Computed values

[GGA-PBEsol] MgCu2SiSeTe3 [Cm], +2.25% biaxial strain in the (001) plane: computed lowest direct band-gap energy E_dir = 0.553 eV
[HSE] BeZn3Se2Te2 [Pmm2], pressurized to 4.5 GPa: computed lowest direct band-gap energy E_dir = 2.557 eV
[r2SCANh] CdHg3Zn2S6 [P3m1]: computed lowest direct band-gap energy E_dir = 1.181 eV
[HSE] Ga2AlBN4 [P-42m]: computed lowest direct band-gap energy E_dir = 4.288 eV
[PBE0+SOC] MgSeO4 (magnesium selenate) [I-4], +1.5% (001) biaxial strain: computed lowest direct band-gap energy E_dir = 7.055 eV
[r2SCAN+SOC] Y2In2GaN5 [R-3m], -0.75% (10-10) biaxial strain: computed lowest direct band-gap energy E_dir = 1.850 eV
[r²SCAN] orthorhombic barium disilicide, -1.6% (010) biaxial strain: computed lowest direct band-gap energy E_dir = 1.042 eV [measured: BaSi2 (Pnma): smallest direct gap 1.39 eV (film, 500 nm, 295 K, direct absorption edge from photocurrent spectrum)]
[r²SCAN] Li2Ba2BiAs [P-6m2]: computed lowest direct band-gap energy E_dir = 1.042 eV